Within r²SCAN, PbFCl-type CaHCl (P4/nmm) is found to have a net magnetization of 0.00 μ_B/atom.
CaCoNi2B2 (P6/mmm) was studied in r²SCAN, where its formation energy equals -0.32 eV/atom.
B2 S1 Se1 (R-3m) was studied in r2SCAN+rVV10, where its net magnetization equals 0.00 μ_B/atom.
Ca1 Cl2 (Fm-3m) was studied in r²SCAN, where its electronic contribution to the dielectric constant equals 2.97.
Cr2O3F (Pmc21) was studied in r2SCAN+U, where its maximum local magnetic moment equals 2.26 μ_B, its magnetization equals 0.91 T, its absolute spin polarisation at the Fermi level equals 100 % and its FM stabilisation energy against the most favourable competing order equals 14.9 meV per magnetic atom.
Mn2 Sb3 V1 (R-3c) was studied in r²SCAN, where its density equals 6.75 g/cm^3, its crystal binding energy relative to isolated atoms equals 3.35 eV/atom and its D(EF) equals 0.52 per eV per atom.
Within GGA-PBEsol, CrO(OH) (Pmn21) is found to have a formation energy of -1.68 eV/atom. In the lab, Cr2O3(H2O) (phase not stated) shows a formation enthalpy of -358 kcal/mol (298 K).
Fe1 O2 (I-42d) was studied in HSE, where its theoretical E_gap equals 1.02 eV.
Within an optimally tuned hybrid (PBE-based, with a spin-orbit correction), Bi2 O6 Sr1 (P-31m) is found to have a theoretical Eg^dir − Eg (optimally tuned hybrid) of 0.14 eV.
Ca1 Cl2 Cu3 H6 O6 (C2) was studied in r2SCAN+rVV10 (remark: the magnetic order is undecided), where its net magnetization equals 0.00 μ_B/atom.
As1 H1 Sr2 (R-3m) was studied in GGA-PBE, where its formation energy equals -0.80 eV/atom.
Within r²SCAN, cubic CaF₂ is found to have a formation energy of -4.25 eV/atom. When it is measured, the formation enthalpy is -1228 kJ/mol (fluorite, 298.15 K).
Li1 Mn2 P1 (F-43m) was studied in r²SCAN, where its average volume per atom equals 11.5 A^3/atom.
Within r2SCAN+U, Cd1 Ni2 O3 (P2₁/m) is found to have an average volume per atom of 10.4 A^3/atom.
Within a learned potential, which relaxed it where DFT didn't, KNi3P2 (P-3m1) is found to have a MLIP-optimized volume of 15.85 A^3/atom, an energy of formation from structural optimisation using only a machine-learning force field of -0.467 eV/atom and a MLIP hull distance at the MLIP-optimized geometry of 57 meV/atom.
Br1 Cl1 Tl2 (Pmn2₁) was studied in HSE, where its theoretical E_gap equals 3.01 eV.
Within r²SCAN, Li8 O1 S15 Ta8 (Cm) is found to have a compression modulus of 91 GPa.
perovskite-type YRh3B (Pm-3m) was studied in GGA-PBE, where its average volume per atom equals 14.8 A^3/atom. Experimentally, YRh3B (Pm-3m) has a volume of 14.44 Å³/atom (diffraction).
Within r²SCAN, CeSn4As5 (R-3m) is found to have a density of 6.57 g/cm^3, an energy above the lowest-energy combination of other phases of 82 meV/atom, a crystal binding energy relative to isolated atoms of 3.47 eV/atom and a D(EF) of 0.24 per eV per atom.
Within r2SCAN+rVV10, Br1 Se2 Tl1 W1 (Pca2₁) is found to have a density of 8.28 g/cm^3, an energy above the lowest-energy combination of other phases of 36 meV/atom and a crystal binding energy relative to isolated atoms of 4.24 eV/atom.
As2 Ba1 Sr2 (P-3m1) was studied in r²SCAN, where its net magnetization equals 0.00 μ_B/atom.
Ir2 Mo1 O6 (P312) was studied in DD-r2SCANH with spin-orbit coupling, where its theoretical E_gap equals 0.81 eV.
Cu1 K1 S4 Sc2 (Cmcm) was studied in r2SCAN+rVV10, where its formation energy equals -1.78 eV/atom.
Within GGA-PBE, Mn1 Se1 (R32) is found to have a density of 5.69 g/cm^3 and a crystal binding energy relative to isolated atoms of 3.63 eV/atom. Experimentally, Mn1 Se1 (Fm-3m) has a density of 5.55 g/cm³ (288 K). Experimentally, Mn1 Se1 (α, Fm-3m) has a cohesive energy of 697.9 kJ/mol, or 3.617 eV per atom (0 K, mass spectrometry).
Within r2SCAN+rVV10, RaBa2Sb2 (Pnma) is found to have an average volume per atom of 44.6 A^3/atom.
Within r2SCAN+D4, OH2I3Cl (P21) (species: NH3) is found to have an energy release (−ΔE) on reactive uptake of NH₃ of 2.31 eV per molecule and a gravimetric NH₃ uptake in the first step of 1.4 %.
K2MgH4 (I4/mmm) was studied in r²SCAN, where its decomposition energy per H₂ released equals 1.23 eV per molecule and its mass of H₂ liberated in step 1 per unit mass of starting material equals 3.78 %.
Within r²SCAN, Cu1 Ni5 P1 (P4/mmm) is found to have a formation energy of -0.19 eV/atom.
K2CuAuBr6 (P21) was studied in r2SCAN+rVV10, where its net magnetization equals 0.00 μ_B/atom.
Within HSE, hexagonal BaAl₂O₄ (P6₃) is found to have a theoretical minimum direct energy gap of 5.88 eV, a density of 4.08 g/cm^3 and an energy above the lowest-energy combination of other phases of -25 meV/atom. Measurements on it find an optical gap of 6.5 eV (roughly, at 10 K, by ultraviolet excitation spectroscopy, on a powder).
Within r²SCAN, Rb2Sr(O2)2He (I-42d) is found to have a formation energy of -1.36 eV/atom.
Li2VSiO5 (P4/nmm) was studied in r²SCAN, where its net magnetization equals 0.11 μ_B/atom.